DFT results

Task: estimate the DFT (LDA) result for Sc4AsTe3 (I4/mmm).
Answer: calculated band-gap energy 0.00 eV

Q: What does HSE06+D3(BJ) give for a two-dimensional crystal of tetragonal RuS (P4/nmm) (2-layer-thick film)?
A: The calculated band-gap energy is 0.00 eV.

Task: estimate the DFT (r2SCAN) result for trigonal CsRbMgFeH6 (P3m1).
Answer: calculated band-gap energy 2.00 eV

Task: estimate the r²SCAN+rVV10 result for the (100) surface of Cr2MnZnF8 (C2/m) (3.4 Å film) (remark: not the ground state).
Answer: calculated band-gap energy 0.00 eV

Task: estimate the optB86b-vdW result for the (100) surface plane of orthorhombic Mg8Pd2Sn3 (Cmmm) (8.7 Å thin film).
Answer: calculated band-gap energy 0.00 eV

Task: estimate the B3PW91 result for monoclinic AgAuSnS2Te (Cc).
Answer: calculated band-gap energy 1.80 eV

Task: estimate the DFT-PBEsol result for the (100) surface plane of tetragonal Sn2Si3C2Ge3 (I-4m2) (3.7 Å thin film).
Answer: calculated band-gap energy 0.00 eV

Q: What does HSE12 give for the (010) surface plane of orthorhombic NaC (Immm) (8.1 Å thin film)?
A: The calculated band-gap energy is 4.75 eV.

Q: What does HSE12s+SOC give for the (010) surface plane of monoclinic Cu2HgSiS3Se (Cm) (3.9 Å thin film)?
A: The calculated band-gap energy is 2.26 eV.

Q: What does hybrid DFT (HSE06) give for the (010) surface of Ba2SbSnP (P21/m) (4.6 Å film)?
A: The calculated band-gap energy is 0.86 eV.

Task: estimate the optB88-vdW result for the (110) surface plane of tetragonal LaYGa2 (P4/mmm) (10.2 Å thin film).
Answer: calculated band-gap energy 0.00 eV

Task: estimate the DFT-PBEsol result for the (101) surface plane of tetragonal MoCr8 (I4/mmm) (5.4 Å thin film).
Answer: calculated band-gap energy 0.00 eV

Q: What does HSE12s give for the (11-20) surface of SrAuAs (P-6m2) (11.0 Å film)?
A: The calculated band-gap energy is 0.00 eV.

Q: What does B3LYP give for cubic Ba3PbO5 (P-43m)?
A: The calculated band-gap energy is 2.21 eV.

Task: estimate the hybrid DFT (HSE06) result for La2STe2 (Cmc21).
Answer: calculated band-gap energy 1.88 eV

Q: What does hybrid DFT (HSE06) give for the (11-20) surface plane of hexagonal LaHfGe3 (P63/mmc) (6.4 Å thin film)?
A: The calculated band-gap energy is 0.00 eV.

Task: estimate the hybrid DFT (HSE06) result for the (10-10) surface plane of hexagonal LuCuAl (P-62m) (12.1 Å thin film).
Answer: calculated band-gap energy 0.00 eV

Q: What does DFT (r2SCAN) give for the (11-20) surface plane of hexagonal Ru2CoCu (P-6m2) (5.2 Å thin film)?
A: The calculated band-gap energy is 0.00 eV.

Task: estimate the hybrid DFT (HSE06) result for the (100) surface plane of tetragonal BaZrN2 (P4/nmm) (10.3 Å thin film).
Answer: calculated band-gap energy 2.02 eV
Measurements on bulk BaZrN2 (P4/nmm) find a band gap of 1.97 eV (polycrystal, optical absorption edge).

Task: estimate the r²SCAN+rVV10 result for the (10-10) surface plane of hexagonal Sc2Fe3Cu (P63/mmc) (12.5 Å thin film).
Answer: calculated band-gap energy 0.00 eV

Task: estimate the hybrid DFT (HSE06) result for the (001) surface plane of orthorhombic ZrPtGe (Pnma) (15.3 Å thin film).
Answer: calculated band-gap energy 0.00 eV

Q: What does HISS+SOC give for the (11-20) surface plane of rhombohedral ScAgTe2 (R3m) (6.3 Å thin film)?
A: The calculated band-gap energy is 1.92 eV.

Task: estimate the DFT-PBEsol result for orthorhombic ZrTi3Co4Ni4Zn4 (I222).
Answer: calculated band-gap energy 0.00 eV

Q: What does DFT (r2SCAN) give for the (001) surface plane of tetragonal CaLaSe2 (I41/amd) (11.9 Å thin film)?
A: The calculated band-gap energy is 0.00 eV.

Task: estimate the hybrid DFT (HSE06) result for Al4SnGeTe2 (I-4).
Answer: calculated band-gap energy 1.53 eV

Task: estimate the HSEsol result for rhombohedral KPrS2 (R-3m).
Answer: calculated band-gap energy 0.00 eV

Task: estimate the hybrid DFT (HSE06) result for cubic SrCaSi (F-43m).
Answer: calculated band-gap energy 0.92 eV

Q: What does DFT (LDA) give for IrRhZnSi (F-43m)?
A: The calculated band-gap energy is 0.00 eV.

Q: What does hybrid DFT (HSE06) give for the (110) surface of TbPd2Sn (Fm-3m) (4.7 Å film)?
A: The calculated band-gap energy is 0.00 eV.

Q: What does WC give for the (11-20) surface of RuB (P-6m2) (7.1 Å film)?
A: The calculated band-gap energy is 0.00 eV.

Q: What does HSEsol give for the (101) surface of RhCu4Zn5 (P4/mmm) (5.8 Å film)?
A: The calculated band-gap energy is 0.00 eV.

Q: What does SCAN give for the (11-20) surface plane of trigonal Cs3Cl2Br (P-3m1) (12.4 Å thin film)?
A: The calculated band-gap energy is 4.50 eV.